Simulation summary

Q: What does TPSS give for F₅Li₂Mn (C2/c) (uniaxial [010] strain of +1%) (remark: not the ground state)?
A: The largest spin moment on one atom is 3.195 μB.

Task: estimate the DFT (PBE) result for cadmium selenide (P6₃mc).
Answer: volume 29.8 Å³ per atom

Q: What does MACE-MPA-0 (machine-learned potential) give for CaCuNiP₂ (I-4m2)?
A: The lowest optical phonon at the zone centre (negative if imaginary) is 81.92 cm⁻¹.

Q: What does DFT (PBE) give for Na2HgO2 (I4/mmm) (+2.4% biaxial strain in the (001) plane)?
A: The volume is 16.9 Å³ per atom.
Measurements on unstrained Na2HgO2 (I4/mmm) find a volume of 15.49 Å³/atom (diffraction).

Task: estimate the DFT (PBEsol) result for F₆KNa₂Sc (Fm-3m).
Answer: volume 17.4 Å³ per atom

Q: What does HSEsol give for a sheet of HfSnSe4 (remark: doubtful: the step to a band edge, which was taken from another method's bands, may not hold here)?
A: The calculated band gap is 0.00 eV.

Task: estimate the DFT (PBE) result for scheelite strontium tungstate (I4₁/a) (uniaxial [001] strain of +3.6%).
Answer: mean electron effective mass 3.00 electron masses

Q: What does mBJ give for lanthanum yttrium oxide (C2/m) (-3% isotropic strain within the (001) plane)?
A: The hole mass (harmonic mean over directions) is 2.250 m_e.

Q: What does rev-vdW-DF2 give for NbMoS4 (P-6m2)?
A: The volume is 18.5 Å³ per atom.

Q: What does HSE06@PBE give for a sheet of In8Te2Se5S?
A: The electron affinity is 3.97 eV.

Task: estimate the DFT (PBEsol) result for TaSi4C5 (P3m1) (-1.5% biaxial strain in the (0001) plane).
Answer: volume 10.8 Å³ per atom

Task: estimate the bond-order (force field) result for wurtzite GaAs (P63mc) (at 1 GPa) (remark: without LO-TO splitting).
Answer: highest zone-center phonon frequency 314 cm⁻¹
When GaAs (P63mc) is measured, the highest zone-centre phonon is 267 cm⁻¹ (nanostructure, Raman scattering at room temperature).

Q: What does PET-MAD-S 1.6+D3(BJ) (machine-learned potential) give for CaIn₂Se₄ (I-4) (remark: without LO-TO splitting)?
A: The highest zone-center phonon frequency is 230 cm⁻¹.

Q: What does DFT-LDA give for LaBiAl2O6 (I-42m) (-0.75% uniaxial strain along [100])?
A: The mean electron effective mass is 0.27 electron masses.

Q: What does DFT (PBEsol) give for C₅HfNb₂Ta₂ (P1) (Cm-type ordering)?
A: The lattice constant a is 4.473 Å, the lattice constant b is 5.479 Å, the lattice constant c is 5.479 Å, the density is 11.67 g/cm³ and the mean distance to the nearest neighbour is 2.221 Å.

Q: What does DFT (PBE) give for GeO₄Ti (Cmmm) (+1% isotropic strain within the (010) plane)?
A: The energy relative to the unstrained cell is 3.621 meV/atom and the mean in-plane stress, positive in tension is 5.524 GPa.

Task: estimate the optB88-vdW result for BInN₂ (P-6m2).
Answer: lowest optical phonon at the zone centre (negative if imaginary) -500.9 cm⁻¹

Q: What does DFT (PBE) give for CoNiSn₂ (Pmm2) (uniaxial [100] strain of -1.2%)?
A: The net magnetic moment is 0.11 μB per atom.

Task: estimate the DFT (PBE) result for D022 Ni₃V (pressure: 1.5 GPa).
Answer: calculated band gap 0.00 eV

Q: What does PBE+D3 give for Au₃CsO₂ (P-3m1) (-2.25% isotropic strain within the (10-10) plane)?
A: The hole mass (harmonic mean over directions) is 0.573 m_e.

Task: estimate the DFT-LDA result for PtSSe (C2) (remark: doubtful: it includes the strain energy of another functional's geometry).
Answer: energy relative to the P3m1 order 0.079 meV/atom

Q: What does GFN1-xTB (tight binding) give for ordered Si₀.₅Ge₀.₅ (P-3m1)?
A: The shear modulus (Hill average) is 37.54 GPa, the Young's modulus (Hill average) is 97.07 GPa, the elastic constant C11 is 135.8 GPa, the elastic constant C12 is 56.70 GPa, the elastic constant C13 is 41.45 GPa and the elastic constant C33 is 152.4 GPa.

Task: estimate the DFT (PBE) result for RbSrLaTeO6 (F-43m) (+0.8% biaxial strain in the (111) plane) (remark: doubtful: the cells may differ in a second way, such as a distortion that only some of them made, so their differences needn't come from the stated change).
Answer: volume 16.1 Å³ per atom

Task: estimate the DFT (PBEsol) result for LN (C2/m) (uniaxial [100] strain of +1.6%).
Answer: longest distance from Li to its first shell of neighbours 2.103 Å and mean transverse strain -0.269 %

Q: What does PBE+U give for FeO₇Rb₂V₂ (P-42₁m)?
A: The lattice constant a is 8.830 Å and the lattice constant c is 5.913 Å.

Q: What does DFT (PBEsol) give for CIn₂S (R3m)?
A: The lowest optical phonon at the zone centre (negative if imaginary) is 65.93 cm⁻¹.

Q: What does DFT (PBEsol) give for CoLa₂O₆Ti (Fm-3m) (pressure: 16 GPa)?
A: The net magnetic moment is 0.10 μB per atom.

Q: What does DFT-LDA give for defect chalcopyrite HgGa2Se4 (I-4)?
A: The calculated smallest direct gap is 0.907 eV.
As measured, it has a smallest direct gap of 1.95 eV (thiogallate, 300 K, optical).

Q: What does GFN1-xTB (tight binding) give for SnGe (F-43m)?
A: The volume is 28.3 Å³ per atom.

Q: What does DFT (PBEsol) give for delta-hafnium mononitride (+3.6% isotropic strain within the (111) plane)?
A: The lattice constant a is 4.572 Å, the density is 13.42 g/cm³, the mean distance to the nearest neighbour is 2.286 Å, the shortest distance from N to its first shell of neighbours is 2.286 Å, the longest distance from N to its first shell of neighbours is 2.286 Å and the strain normal to the (111) plane is -3.045 %.
In experiments on unstrained HfN (Fm-3m), a = 4.52 Å (experimental value quoted from Structure Reports) and the density is 13.8 g/cm³.

Task: estimate the DFT (PBE) result for YLaTa2O8 (C2).
Answer: hole mass (harmonic mean over directions) 2.012 m_e

Q: What does DFT (PBEsol) give for a free-standing 2D crystal of boron nitride (+3% equibiaxial in-plane strain) (remark: without LO-TO splitting)?
A: The highest zone-center phonon frequency is 1205 cm⁻¹.